Formula & Space group & System & Theory & Remark & Result & lab value \\
\hline
Ca$_{4}$MnO$_{5}$ & C2/m, no. 12 & double counting: following, kelvin: 600 & PBEsol+DMFT at 600 K & - & relative DMFT spectral weight of the magnetic ions at the poorer gap edge (taken as 0 for no gap or a gap set by a wide band) 6 %; mean long-time local moment on manganese in dynamical mean-field theory 4.9 Bohr magnetons & - \\
LiNiPtGa4 & P4/mmm & - & r2SCAN & - & magnetic moment 0.00 μB per atom & - \\
BaPoTeO$_{6}$ & P$\bar{6}$c2, no. 188 & - & PET-MAD, harmonic (on a structure that the potential relaxed and DFT didn't) & - & lowest zone-center optical phonon frequency (MLIP, imaginary shown as negative) -80 cm-1; highest Γ-point phonon frequency without LO-TO splitting (machine-learning potential) 665 cm-1; minimum phonon frequency over cell-doubling q-points with a machine-learned interatomic potential (negative values denote imaginary frequencies) -64 cm-1; imaginary soft-mode frequency from an ML potential (most negative value, 0 if none) -80 cm-1; highest phonon frequency from a machine-learned interatomic potential 666 cm-1 & - \\
Na$_{2}$ZnS$_{2}$ & Ibam, no. 72 & element: Na, temperature: 600, vacancies: 2 & PET-MAD, by classical dynamics & perhaps an upper limit & log10 Na self-diffusivity (or upper limit) in MD simulations with a universal machine-learned force field at T = 600 K and 2% Na-site vacancy concentration -5.99 cm²/s & - \\
CuBeS$_{2}$ & P$\bar{4}$m2, no. 115 & - & r2SCAN+rVV10 & - & magnetic moment 0.00 μB per atom & - \\
NiFe$_{2}$TiO$_{6}$ & R$\bar{3}$, no. 148 & - & r2SCAN+rVV10 & - & magnetic moment 0.00 μB per atom & - \\
SnICl & Pnma, no. 62 & - & r2SCAN+rVV10 & - & ρ 4.93 g/cm³; E$_{hull}$ (compound itself excluded from the hull) -18 meV/atom; atomization energy per atom 2.97 eV per atom & - \\
Ti2NiIr & I4/mmm & - & r2SCAN & - & ρ 10.18 g/cm³; E$_{hull}$ (compound itself excluded from the hull) 30 meV/atom; atomization energy per atom 5.96 eV per atom; electronic DOS g(E$_{F}$) 0.88 per eV per atom & - \\
Ta$_{14}$Re$_{2}$PdSe$_{2}$ & I4/mmm, no. 139 & non-spin-polarized & r2SCAN+rVV10 & - & ΔE$_{f}$ -0.31 eV per atom & - \\
CaBe$_{2}$GeSi & P4/nmm, no. 129 & - & PBE & - & modulus of elasticity in shear 60 GPa; E-modulus 142 GPa & - \\
Si$_{7}$B & I$\bar{4}$2m, no. 121 & - & PBE & - & ρ 2.36 g/cm³; E$_{hull}$ (compound itself excluded from the hull) 100 meV/atom; atomization energy per atom 4.68 eV per atom; electronic DOS g(E$_{F}$) 0.28 per eV per atom & - \\
Cs$_{2}$Se$_{2}$ & Pbam, no. 55 & - & r2SCAN+rVV10 & - & ρ 4.75 g/cm³; E$_{hull}$ (compound itself excluded from the hull) -47 meV/atom; atomization energy per atom 2.92 eV per atom & - \\
EuIrAl$_{4}$Si$_{2}$ & P4/mmm, no. 123 & - & PBE & - & B$_{0}$ 96 GPa & - \\
Na$_{3}$Co$_{5}$F$_{16}$ & P$\bar{1}$, no. 2 & - & r2SCAN+U & - & magnetic moment 0.50 μB per atom & - \\
thiospinel NiRh$_{2}$S$_{4}$ & - & - & r2SCAN & - & ρ 5.78 g/cm³; E$_{hull}$ (compound itself excluded from the hull) -3 meV/atom; atomization energy per atom 4.50 eV per atom; electronic DOS g(E$_{F}$) 0.55 per eV per atom & - \\
In$_{2}$Mo$_{3}$O$_{12}$ & R3, no. 146 & - & r2SCAN & - & ΔE$_{f}$ -1.99 eV per atom & - \\
TlNi$_{3}$CoO$_{8}$ & R$\bar{3}$m, no. 166 & - & r2SCAN+rVV10 & - & ΔE$_{f}$ -1.06 eV per atom & - \\
YNi$_{4}$B & P6/mmm, no. 191 & - & PBE & - & magnetic moment 0.00 μB per atom & - \\
PrIr2B2 & Fddd & - & PBE & 4f levels left out & calculated bandgap 0.00 eV & - \\
SrGe$_{2}$ & P6$_{3}$/mmc, no. 194 & - & r2SCAN & - & atomic volume 25.6 A^3/atom & SrGe2 (P-3m1): volume 25.11 Å³/atom (diffraction) \\
Ag2SiP2 & I-42d & - & HSE06 & - & ΔE$_{f}$ -0.14 eV per atom & - \\
Li$_{2}$(IO$_{3}$)$_{2}$(O$_{2}$) & P1, no. 1 & gap: HSE06, wavelength: 589, thickness: 500 & r2SCAN with independent particles and HSE06's gap, where absorption reaches 1 per μm & by direct transitions alone, 0.05 eV above the indirect gap & photon energy at which the absorption coefficient reaches 1 μm⁻¹ 3.93 eV & - \\
Ta$_{7}$C$_{6}$ & R$\bar{3}$, no. 148 & - & PBE & - & atomic volume 12.0 A^3/atom & - \\
Rb$_{2}$VCl$_{4}$ & I4/mmm, no. 139 & - & r2SCAN+rVV10 & - & maximum magnetic moment on an individual atom 2.44 Bohr magnetons; saturation magnetisation μ_0M_s 0.00 T; E(lowest non-FM order) − E(FM) -48 meV per magnetic atom & - \\